Computed values

AsNiSe$_{3}$ (C2/m, #12) by rev-vdW-DF2 -> DOS near E$_{F}$ (about ±0.2 eV) 0.597 states/eV per atom
CaIn$_{2}$Se$_{4}$ (Aem2, #39) by DFT (PBE) -> calculated band gap 1.42 eV
delta′-NbN (P63/mmc) by optB88-vdW -> lowest zone-center optical phonon frequency (negative if imaginary) 170.8 cm^-1
high quartz (silicon(IV) oxide), pressure: 4 GPa by non-SCC DFTB (tight binding) -> volume per atom 12.7 Å^3/atom; vs expt.: SiO2 (P6222) at ambient pressure: volume = 13.23 Å³/atom (diffraction)
TiCrO2Cl2 (Pmm2) by DFT-LDA (remark: doubtful: it includes the strain energy of another functional's geometry) -> enthalpy of formation -2.25 eV per atom
TaSbS5 (I4mm) by AM05 (remark: doubtful: it includes the strain energy of another functional's geometry) -> enthalpy of formation -0.10 eV per atom
ordered MgSn$_{0.5}$Si$_{0.5}$O$_{3}$ (R3, #146) by mBJ -> effective mass of electrons 0.49 m₀
lithium iodide (P6$_{3}$mc, #186), (0001) in-plane biaxial strain of -2.25% by GLLB-SC -> effective mass of electrons 0.35 m₀
B$_{3}$N$_{8}$V$_{3}$ (P-6, #174), uniaxially strained by -4.5% along [1-100] by r2SCAN meta-GGA -> volume per atom 9.5 Å^3/atom
lutetium disilicate (Fd-3m, #227) by MACE-MPA-0 (machine-learned potential) -> bulk modulus K 224 GPa
Ba$_{2}$CrO$_{6}$Re (Fm-3m, #225) by DFT (PBEsol) (remark: doubtful) -> DOS near E$_{F}$ (about ±0.2 eV) 0.264 states/eV per atom, spin polarisation in the vicinity of the Fermi level -99.88 %, highest spin magnetic moment among all atomic sites 2.236 Bohr magnetons
ordered RuGe$_{0.5}$Si$_{0.5}$ (P2$_{1}$, #4), uniaxially strained by +1.5% along [100] by DFT (PBEsol) -> E$_{strained}$ − E$_{unstrained}$ 1.544 meV atom⁻¹, uniaxial stress (+ tensile, − compressive) 2.477 GPa
ordered MoSe$_{0.5}$Te$_{1.5}$ (P3m1, #156), pressure: 2 GPa by GLLB-SC -> calculated smallest valence-to-conduction band gap at the same k-point 1.101 eV
CrS$_{2}$Se$_{2}$W (P3m1, #156), (0001) in-plane biaxial strain of -3% by HSE06 hybrid DFT -> calculated band gap 1.03 eV
ordered LiTa$_{0.5}$Nb$_{0.5}$O$_{3}$ (R-3, #148) by MACE-MPA-0 (machine-learned potential) -> c$_{44}$ 105.3 GPa, ν$_{VRH}$ 0.225, polycrystalline P-wave velocity 6.817 km s⁻¹, polycrystalline transverse sound velocity 4.063 km s⁻¹, Debye temperature (elastic) 601.7 K
GeSi$_{2}$ (Cm, #8), +2% strain along [010], no Poisson relaxation by GFN1-xTB (tight binding) -> E$_{strained}$ − E$_{unstrained}$ 3.892 meV atom⁻¹, uniaxial stress (+ tensile, − compressive) 2.675 GPa
WO3 (P-421m) by DFT (PBE) -> enthalpy of formation -2.17 eV per atom; vs expt.: WO3 (P21/c): formation enthalpy = -842.9 kJ/mol, or -2.184 eV/atom
HAlO2, sheet, +1.2% uniaxial strain in its plane, at right angles to a shortest lattice vector by revPBE -> harmonic mean of the directional hole effective masses 0.787 m₀, E$_{strained}$ − E$_{unstrained}$ 0.862 meV atom⁻¹, uniaxial stress (tension positive) 1.699 N/m
chromic chloride, atomically thin sheet, using the CrBr$_{3}$ cell parameters by DFT-LDA -> valence band maximum below the vacuum level 6.88 eV
ordered In$_{2}$S$_{1.5}$Se$_{1.5}$ (P2/m, #10), (001) in-plane biaxial strain of -1.5% by SevenNet-0+D3(BJ) (machine-learned potential) -> E$_{strained}$ − E$_{unstrained}$ 3.482 meV atom⁻¹, ⟨σ$_{∥}$⟩ (tension positive) -1.586 GPa
strontium dibromide (Fm-3m, #225), using the SrCl$_{2}$ cell parameters by r2SCAN meta-GGA -> bulk modulus K 63 GPa
AlC$_{2}$Ta (P3m1, #156) by PET-OMat-S (machine-learned potential) -> enthalpy of formation 0.05 eV per atom
CdSSe$_{4}$ (Pmn2$_{1}$, #31), uniaxially strained by +0.8% along [100] by HSE06@PBE -> calculated band gap 1.34 eV
Co$_{3}$Cu (Cmmm, #65) by DFT-LDA -> net magnetization 1.15 μB per atom
CoCuNi (Cm, #8), uniaxially strained by -3% along [010] by EAM (force field) -> E$_{strained}$ − E$_{unstrained}$ 7.279 meV atom⁻¹, uniaxial stress (+ tensile, − compressive) -7.264 GPa
C$_{2}$SiTi (P3m1, #156) by r2SCAN meta-GGA (remark: without LO-TO splitting) -> highest phonon wavenumber at q = 0 (without LO–TO splitting) 842 cm^-1
ordered MgTe$_{0.5}$S$_{0.5}$ (P4/mmm, #123) by DFT (PBE) -> bulk modulus K 56 GPa
CoF (Fm-3m), at 10 GPa by DFT-LDA -> volume per atom 9.8 Å^3/atom
PW$_{3}$ (I-42m, #121) by DFT (PBE) (remark: doubtful: it includes the strain energy of another functional's geometry) -> enthalpy of formation -0.12 eV per atom
nickel trialuminide (I4/mmm, #139) by PBE+SOC -> DOS near E$_{F}$ (about ±0.2 eV) 0.500 states/eV per atom, mean Fermi velocity ⟨v$_{F}$⟩ 6.678 10⁵ m/s
zinc-blende gallium mononitride (F-43m, #216) by DFT-LDA -> mean electronic dielectric constant ε$_{∞}$ 6.207, long-wavelength refractive index n$_{∞}$ averaged over polarisation directions 2.491, n$_{e}$ − n$_{o}$ 0.000; vs expt.: electronic permittivity = 5.3 (zincblende, 300 K), refractive index = 2.5 (zincblende, at 413 nm)
GeSi4C4Sn (P3m1), +1.5% biaxial strain in the (0001) plane, other dimensions held by rev-vdW-DF2 (remark: doubtful) -> DOS near E$_{F}$ (about ±0.2 eV) 0.199 states/eV per atom